Calculated properties

According to r2SCAN+rVV10, NaGaS₂ [C2] has a theoretical least direct gap of 3.10 eV. At the DFT-r2SCAN level, CoSn-type PtTl shows a bulk modulus of 113 GPa. At the DFT-r2SCAN level, RbMnCoAs₂ [I4̄m2] shows a shear modulus of 21 GPa and a Young's modulus of 52 GPa. At the DFT-HSE06 level, Ba₂HfSnS₆ [P2₁/c] shows a theoretical band gap of 1.4 eV. According to the study of doping limits (r2SCAN, against HSE06's band edges), Cu₄SiP₈ [I4₁/a] has a n-type doping limit below the conduction-band bottom of 0.44 eV, a p-type doping limit above the valence-band top of 0.20 eV and a higher doping limit of 0.44 eV. At the an estimate of Ce³⁺'s light (PBEsol ΔSCF and a learned potential's force constants, scaled to measurement) level, Y₂Si₃O₃N₄ [P4̄2₁m] shows an estimated energy of Ce³⁺'s 5d-4f emission of 2.64 eV. According to DFT-r2SCAN, Zr₃NbMoMnGe₃ [Pmn2₁] has a shear modulus of 71 GPa and a Young's modulus of 182 GPa. At the DFT-r2SCAN level, RbGa2TiSbO8 [P42/m] shows a net moment of 0.0 μB per atom. According to DFT-r2SCAN, In₁₈WN₂₀ [P2₁/m] has a bulk modulus of 125 GPa. According to r2SCAN+rVV10, Be₃TeSe₂ [P3m1] has a bulk modulus of 73 GPa. At the r2SCAN+rVV10 level, Mg₃ZnO₄ [Pm3̄m] shows a shear modulus of 121 GPa and a Young's modulus of 296 GPa. According to DFT-r2SCAN, Zr₃Mn₂Ge₃ [Cmcm] has a mean energy of a set of vacancies of 1.64 eV.